When the neutral Va_Al defect in Ta2Ir2AlSb (space group Fdd2) (relative to the pure elements, supercell of 24 atoms) is calculated with DFT (PBEsol), the energy of formation is 5.04 eV. We ran PET-MAD-S 1.6 (machine-learned potential) on Pd6CuGa5 (space group P2/m) (remark: doubtful: it relaxed to a cell whose proportions differ from the given one's by over 8%) and found that its volume is 14.2 Å^3/atom. When Hf2N2Se (space group P63/mmc) is calculated with PET-OMat-S (machine-learned potential), the volume is 15.1 Å^3/atom. We ran r2SCAN-L on Ir4MgCd2Si (space group Amm2) (remark: doubtful: it includes the strain energy of another functional's geometry) and found that its mixing energy relative to Ir4Cd3Si and Ir4Mg3Si in the I4/mmm structure is -6.673 meV atom⁻¹. When the (100) surface plane of ScSeS (space group P21) (film thickness 14.7 Å) is calculated with WC (remark: doubtful: the cells may differ in a second way, such as a distortion that only some of them made, so their differences needn't come from the stated change), the valence band maximum below the vacuum level is 4.49 eV. We ran optB86b-vdW on the (010) surface plane of Ca2MgWN4 (space group Pmn21) (film thickness 12.8 Å) and found that its electron affinity χ is 1.91 eV. When Te substituting for Se (3-fold site) in TiSe5 (space group Cmcm) (3.33% Te) is calculated with r2SCAN+D3(BJ), the cell length a is 3.572 Å, the lattice parameter b is 13.49 Å, the c is 12.17 Å, the average of the 3 shortest interatomic distances from the doping site is 2.710 Å and the relative variation of the volume per atom is 1.072 %. When the neutral S_Te defect (site 2 of 3) in ordered NbWS2.5Te1.5 (space group P3m1) (36 atoms per supercell) is calculated with HISS, the electronic DOS in a window of about ±0.4 eV centered on the Fermi energy is 0.341 states/eV per atom. We ran DFT (PBEsol) on the Si_P defect in RbKAuP (space group Ama2) (1 out of 8) and found that its ΔE_sub is 1.59 eV. We ran PET-OMat-S (machine-learned potential) on Cd2Zn3HgS5Te (space group P1) and found that its volume is 24.5 Å^3/atom. We ran hybrid DFT (HSE06) on a slab model of the (001) surface of ZnInGa (thickness t ≈ 12 Å (ordered-cell indices), Al substitution at the outermost Ga sites) (remark: doubtful) and found that its electronic DOS in a window of about ±0.2 eV centered on the Fermi energy is 0.306 states/eV per atom. When the (100) surface of InGa3 (space group I4/mmm) (6.1 Å film) is calculated with hybrid DFT (HSE06), the calculated band-gap energy is 0.00 eV. We ran hybrid DFT (HSE06) on a neutral Te vacancy (site 1 of 2) in Sc6PTe3Se2 (space group C2/m) (36-atom cell, from the pure elements) (remark: doubtful: it includes the strain energy of another functional's geometry) and found that its energy of formation is 3.73 eV. When MoRu10Co (space group R-3) is calculated with vdW-DF-cx, the electronic DOS in a window of about ±0.4 eV centered on the Fermi energy is 1.126 states/eV per atom. When a slab model of the (100) surface of SrAuP (thickness t ≈ 8 Å (ordered-cell indices), Hg substitution at the outermost Au sites) is calculated with hybrid DFT (HSE06), the calculated band-gap energy is 0.00 eV. We ran DFT (PBEsol) on the (11-20) surface of Li2MgZnN2 (space group R3m) (8.7 Å film) and found that its E_surf is 1.31 J m⁻². When the Sb_Mo defect (site 1 of 2) in TaWMo2Se8 (space group Cm) (1 out of 4) is calculated with r2SCAN+D3(BJ), the ΔE_sub is 4.45 eV. We ran DFT (PBEsol) on the (110) surface plane of Ti5Mn4Co (space group P4/mmm) (film thickness 8.3 Å) and found that its net magnetization is 0.38 μ_B/atom. We ran hybrid DFT (HSE06) on ordered Rb2S0.5Te0.5 (space group R-3m) and found that its calculated band-gap energy is 2.56 eV. We ran DFT-LDA on rammelsbergite (NiAs2) (space group Pnnm) and found that its volume is 15.8 Å^3/atom. In the lab, it shows a volume of 16.29 Å³/atom (diffraction). We ran GAM on the Sc_Al defect (site 2 of 2) in D022 niobium trialuminide (1 out of 27) (remark: doubtful: it includes the strain energy of another functional's geometry) and found that its ΔE_sub is 1.39 eV. When Bi3Sb5O14 (space group P1) is calculated with hybrid DFT (HSE06), the calculated band-gap energy is 2.20 eV. When Ru4Co3Ir5 (space group C2) is calculated with MACE-MPA-0 (machine-learned potential), the volume is 13.5 Å^3/atom. When ordered Cd0.6Hg0.4Se0.2Te0.8 (space group R3m) is calculated with hybrid DFT (HSE06), the calculated largest eigenvalue gap in the neighborhood of the Fermi level is 0.468 eV and the calculated energy gap between occupied and unoccupied states is 0.468 eV. We ran hybrid DFT (HSE06) on the Ag_Ru defect in hcp ruthenium (space group P63/mmc) (doped with 4.17% silver) and found that its electronic DOS in a window of about ±0.4 eV centered on the Fermi energy is 0.682 states/eV per atom. We ran r2SCAN+SOC on the (110) surface plane of LaRhGe (space group C2/m) (film thickness 8.2 Å) and found that its work function Φ is 4.05 eV. When Mg2Ga2S2Se3 (space group P-3m1) is calculated with rVV10 (remark: without LO-TO splitting), the highest Γ-point phonon frequency is 415 cm-1. We ran r2SCAN+rVV10 on LaY6LuSi8 (space group Cm) (remark: doubtful: it includes the strain energy of another functional's geometry) and found that its ΔH_f is -0.88 eV/atom. When the (100) surface plane of ordered Hg0.2Zn0.8Te (space group Imm2) (film thickness 8.7 Å) is calculated with r2SCAN+rVV10, the calculated minimum direct energy gap is 1.887 eV. When the As_S defect (site 1 of 3) in Ag2CdSiS4 (space group Pmn21) (1 out of 16) is calculated with hybrid DFT (HSE06) (remark: doubtful), the calculated largest eigenvalue gap in the neighborhood of the Fermi level is 0.949 eV. Measurements on undoped Ag2CdSiS4 (Pmn21) find a band gap of 2.56 eV (powder, diffuse reflectance). We ran PET-OMAD-S (machine-learned potential) on the P_Sb defect (5-fold site) in LaCu2Sb2 (space group Cmme) (1 out of 12) and found that its ΔE_sub is -0.74 eV. When NbWNi2Ge2 (space group Pmn21) is calculated with DFT (PBEsol), the electronic DOS in a window of about ±0.4 eV centered on the Fermi energy is 0.514 states/eV per atom and the mixing energy relative to NbNiGe and WNiGe in the Pnma structure is -10.96 meV atom⁻¹.